Calculations on Li3SbS4 [I-42m] with r2SCAN+rVV10 yield a volume of 21 Å³/atom. Calculations on hexagonal ErNb4Se8 [P63/mmc] with r2SCAN+rVV10 yield a volume of 23 Å³/atom. Calculations on HfZn3 [Pm-3m] with r²SCAN yield a volume of 16 Å³/atom. With r²SCAN, we obtain for cubic ZrCu2Zn [Fm-3m] a volume of 15 Å³/atom. As measured, it has a volume of 14.75 Å³/atom (diffraction). Calculations on orthorhombic ZrCl4 [P21212] with r2SCAN+rVV10 yield a volume of 26 Å³/atom. In experiments on ZrCl4 (P2/c), the volume is 27.82 Å³/atom (diffraction). With r²SCAN, we obtain for trigonal Ti9CdTlB16 [P3m1] a volume of 10 Å³/atom. With r2SCAN+rVV10, we obtain for trigonal Li2Hf4Te9 [P321] a volume of 29 Å³/atom. With r²SCAN, we obtain for orthorhombic KYPt2 [Pmmn] a volume of 25 Å³/atom. Calculations on Na2SrGeSb2(PO4)6 [C2/c] with r²SCAN yield a volume of 13 Å³/atom. Calculations on tetragonal NaMn7Ir6As [P4/nmm] with r²SCAN yield a volume of 15 Å³/atom. Calculations on hexagonal Ti4AlPbC2 [P63/mmc] with r²SCAN yield a volume of 15 Å³/atom. With r²SCAN, we obtain for orthorhombic Ca2TeO5 [Pnma] a volume of 13 Å³/atom. Calculations on monoclinic Ru5H [C2/m] with r²SCAN yield a volume of 12 Å³/atom. With optB86b-vdW, we obtain for triclinic AuSb16F47 [P1] (ISPIN = 1) a volume of 16 Å³/atom. Calculations on monoclinic MgCo4ZnB4 [P2/c] with r²SCAN yield a volume of 10 Å³/atom. With r²SCAN, we obtain for monoclinic InGeF7 [P21] a volume of 12 Å³/atom. With HSE06, we obtain for monoclinic KLiCuPO4 [P21] a volume of 13 Å³/atom. Calculations on trigonal LaAlGeTe [P-3m1] with r2SCAN+rVV10 yield a volume of 29 Å³/atom. With r2SCAN+rVV10, we obtain for cubic Ra3SnO [Pm-3m] a volume of 35 Å³/atom. Calculations on monoclinic Ag2Al2Se3S [C2] with HSE06 yield a volume of 24 Å³/atom. Calculations on monoclinic Ba28In24OSe19 [Cm] with r2SCAN+rVV10 yield a volume of 34 Å³/atom. With r2SCAN+rVV10, we obtain for YSiTe3 [P21/c] a volume of 30 Å³/atom. With HSEsol, we obtain for NaAcMg4Zn12N12 [R3] a volume of 12 Å³/atom. With r2SCAN+U, we obtain for monoclinic Ba7CuFe8As16O44 [Pm] a volume of 16 Å³/atom. With r²SCAN, we obtain for orthorhombic LiCaP [Pnma] a volume of 19 Å³/atom. With r2SCAN+rVV10, we obtain for cubic Sr6Ca3Sn7Se16 [Pm-3n] a volume of 28 Å³/atom. With r2SCAN+rVV10, we obtain for monoclinic Ce(CO3)(OH)2 [P21] a volume of 9 Å³/atom. With r²SCAN, we obtain for CuGePSe [R3m] a volume of 20 Å³/atom. Calculations on tetragonal Hf2Ti6N8Te [I4/mmm] with r²SCAN yield a volume of 12 Å³/atom. With r2SCAN+D4, we obtain for hexagonal BiCl3 [P63/mmc] a volume of 33 Å³/atom. When BiCl3 (Pna21) is measured, the volume is 27.58 Å³/atom (diffraction). With r2SCAN+rVV10, we obtain for Fe2Ga2S5 [P63/mmc] a volume of 19 Å³/atom. With r²SCAN, we obtain for tetragonal Ba4CaPt2In [I4/mcm] a volume of 37 Å³/atom.